Al6C3N2 (space group R-3m, rhombohedral), uniaxially strained by -0.5% along [1-100]; DFT-r2SCAN; average volume per atom 11.1 Å³ per atom [lab value: unstrained Al6C3N2 (R-3m): volume = 11.08 Å³/atom (diffraction)]
SbNiF6 (space group R-3, rhombohedral), at p = 6 GPa; SevenNet-l3i5 (machine-learned potential); average volume per atom 12.2 Å³ per atom
NpMn2Ge2 (space group I4/mmm); HSE12s (remark: not the ground state; doubtful); average volume per atom 20.2 Å³ per atom
Bi3Ba2Na8Sb (space group Pm, monoclinic); DFT-PBEsol; average volume per atom 31.8 Å³ per atom
SnV3O8 (space group P2, monoclinic); PET-OMat-S (machine-learned potential); average volume per atom 10.8 Å³ per atom
BiAg3Se4 (space group Pc, monoclinic); DFT-r2SCAN; average volume per atom 28.1 Å³ per atom
molybdenum diselenide (space group C2/m, monoclinic); DFT (LDA); average volume per atom 19.7 Å³ per atom
CoAg4 (space group Ibam, orthorhombic); DFT-PBEsol; average volume per atom 15.8 Å³ per atom